rSCAN predicts that substitutional W on the Mo site (W_{Mo}) (site 2 of 2) in molybdenum mononitride (P63/mmc) (dopant: W, 25%) has a D(E) averaged from about 0.4 eV below to about 0.4 eV above E_F of 0.378 states/eV per atom.

GGA-PBEsol predicts that substitutional Mn on the Mo site (Mn_{Mo}) (next to 1 Mo, 4 Si, 6 Ta and 4 Zr) in Mo2Ta3Zr3Si4 (Amm2) (1 of 4 replaced) has a D(E) averaged from about 0.4 eV below to about 0.4 eV above E_F of 0.636 states/eV per atom, an electron spin polarization in an energy window around E_F of -2.34 %, a net magnetic moment of the simulation cell (spin only) of 2.636 μB and a highest spin moment of any atom of 2.681 μB.

r²SCAN predicts that hexagonal BaVS3 (P63/mmc) has a D(E) averaged from about 0.4 eV below to about 0.4 eV above E_F of 0.477 states/eV per atom, an electron spin polarization in an energy window around E_F of 85.99 % and a highest spin moment of any atom of 1.252 μB.

GGA-PBEsol predicts that Zr2CN (P4/mmm) has a D(E) averaged from about 0.4 eV below to about 0.4 eV above E_F of 0.248 states/eV per atom and a formation energy referenced to the Fm-3m phases of ZrN and ZrC of -45.56 meV atom⁻¹.

GGA-PBE predicts that a neutral Ga interstitial in InGa3As2Sb2 (Pm) (32-atom cell) has a D(E) averaged from about 0.4 eV below to about 0.4 eV above E_F of 0.115 states/eV per atom.

AM05 predicts that a neutral vacancy on the B sublattice (V_{B}) (site 2 of 2) in LiB4Ge (Pmmm) (24 atoms per supercell) has a D(E) averaged from about 0.4 eV below to about 0.4 eV above E_F of 0.220 states/eV per atom.

r²SCAN predicts that substitutional Cu on the Ag site (Cu_{Ag}) (9-fold site) in AgYMg (P31m) (1 of 9 replaced) has a D(E) averaged from about 0.4 eV below to about 0.4 eV above E_F of 0.797 states/eV per atom.

GGA-PBE predicts that a neutral Sb-on-Ga antisite in GaAlPSb (R3m) (28-atom cell) has a D(E) averaged from about 0.4 eV below to about 0.4 eV above E_F of 0.071 states/eV per atom.

r²SCAN gives substitutional P on the C site (P_{C}) (site 4 of 5) in ZrHfAl4C5 (R3m) (1 of 15 replaced) a D(E) averaged from about 0.4 eV below to about 0.4 eV above E_F of 0.105 states/eV per atom.

PW91 gives GaInLi3 (R3m) a D(E) averaged from about 0.4 eV below to about 0.4 eV above E_F of 0.195 states/eV per atom.

GGA-PBEsol gives O substituting for N (site 3 of 3) in Hf3Zr2N5 (C2/m) (6.67% O) a D(E) averaged from about 0.4 eV below to about 0.4 eV above E_F of 0.316 states/eV per atom.

GGA-PBE predicts that Ag3Ca2Li (P-3m1) has a D(E) averaged from about 0.4 eV below to about 0.4 eV above E_F of 0.480 states/eV per atom and a frequency of the highest optical mode at Γ in the computed cell of 217.7 1/cm.

TPSS gives Zn3Si2GeP6 (P31m) (remark: doubtful: the average over energy may be far from the value at the Fermi level itself, and can even change the other way) a D(E) averaged from about 0.4 eV below to about 0.4 eV above E_F of 0.185 states/eV per atom.

LDA predicts that fcc nickel has a D(E) averaged from about 0.4 eV below to about 0.4 eV above E_F of 1.591 states/eV per atom, an electron spin polarization in an energy window around E_F of -68.15 % and a highest spin moment of any atom of 0.668 μB. When Ni (Fm-3m) is measured, the ordered moment is 0.6 μB (for Ni, reduced to saturation at 0 K).

GGA-PBE gives substitutional S on the As site (S_{As}) in Cu4SrAs2 (R-3m) (dopant: S, 12.5%) a D(E) averaged from about 0.4 eV below to about 0.4 eV above E_F of 0.234 states/eV per atom.

PBEsol+SOC gives substitutional Rh on the Pt site (Rh_{Pt}) (next to 6 Te) in PtSeTe (P-3m1) (1 of 8 replaced) a D(E) averaged from about 0.4 eV below to about 0.4 eV above E_F of 0.385 states/eV per atom.